Computed values

AsBInP (space group #25) | PBEsol | lowest zone-center optical phonon frequency (negative if imaginary) 73.52 cm⁻¹
famatinite (Cu3S4Sb), (100) in-plane biaxial strain of +1.6% | PET-MAD-S 1.6 (machine-learned potential) | cell volume per atom 19.6 Å3/atom [observed: unstrained Cu3S4Sb (I-42m): volume 19.55 Å³/atom (diffraction)]